Calculated properties

Task: estimate the r2SCAN+rVV10 result for ZnAl2HfO6 (space group P-3m1).
Answer: electron effective mass 1.56 m_e

Task: estimate the PBEsol result for Ba3Al2Si2 (space group Immm) (-3% biaxial strain in the (100) plane).
Answer: density of states within about 0.2 eV of the Fermi level 0.546 states/eV per atom, energy relative to the unstrained cell 15.05 meV/atom and mean in-plane stress, positive in tension -2.668 GPa

Q: What does PBEsol give for orthorhombic CuInSSe (space group Pmm2)?
A: The longest distance from Se to its first shell of neighbours is 2.589 Å.

Task: estimate the PBE result for orthorhombic ordered Ge$_{1.5}$Si$_{1.5}$N$_4$ (space group Imm2) (+2% biaxial strain in the (001) plane).
Answer: volume 9.5 Å³/atom

Task: estimate the PBE result for Ti2MoN3 (space group P-3m1) (at 20 GPa).
Answer: density of states within about 0.2 eV of the Fermi level 0.467 states/eV per atom

Q: What does PBE give for Nd2FeAs2 (space group Ibam)?
A: The formation energy is -0.94 eV/atom.

Q: What does PBE give for tetragonal ordered EuSe$_{0.5}$Te$_{0.5}$ (space group P4/mmm)?
A: The magnetic moment is 3.49 μB/atom.

Task: estimate the r2SCAN result for orthorhombic FeB (space group Pnma).
Answer: magnetic moment 0.89 μB/atom
In experiments on it, the saturation moment per atom is 0.56 μB (FeB type, bulk magnetic measurements).

Q: What does CHGNet 0.3.0 (machine-learned potential) give for orthorhombic SnGeSi (space group Imm2) (+1.6% biaxial strain in the (100) plane) (remark: doubtful: it relaxed to a cell whose proportions differ from the given one's by over 8%)?
A: The volume is 26.7 Å³/atom.

Task: estimate the PBEsol result for KAlSnO4 (space group P31c).
Answer: computed band gap 2.68 eV

Task: estimate the r2SCAN result for K2SbNbO6 (space group P4/mmm) (-0.8% biaxial strain in the (001) plane).
Answer: computed band gap 1.25 eV

Task: estimate the LDA result for Ga7BP8 (space group Pm) (remark: doubtful: it includes the strain energy of another functional's geometry).
Answer: formation energy -0.34 eV/atom

Q: What does CHGNet 0.3.0 (machine-learned potential) give for trigonal ordered W$_{0.375}$Mo$_{0.625}$N (space group P$\bar{3}$m1) (at 3 GPa)?
A: The volume is 10.2 Å³/atom.

Task: estimate the GLLB-SC result for MgZn3O4 (space group I-42m) (+1.5% biaxial strain in the (001) plane).
Answer: computed band gap 3.09 eV
As measured, MgZn3O4 (alloy, P63mc) has a band gap of 3.83 eV (film, optical absorption).

Task: estimate the PBEsol result for monoclinic ordered Al$_{0.75}$In$_{0.25}$N (space group Cm).
Answer: electron effective mass 0.24 m_e

Q: What does PBE give for monoclinic ordered Sc$_{0.75}$In$_{0.25}$N (space group C2/m) (at 1.5 GPa)?
A: The lowest optical phonon at the zone centre (negative if imaginary) is 131.2 cm⁻¹, the mean electronic relative permittivity is 9.651 and the long-wavelength refractive index (mean over directions) is 3.107.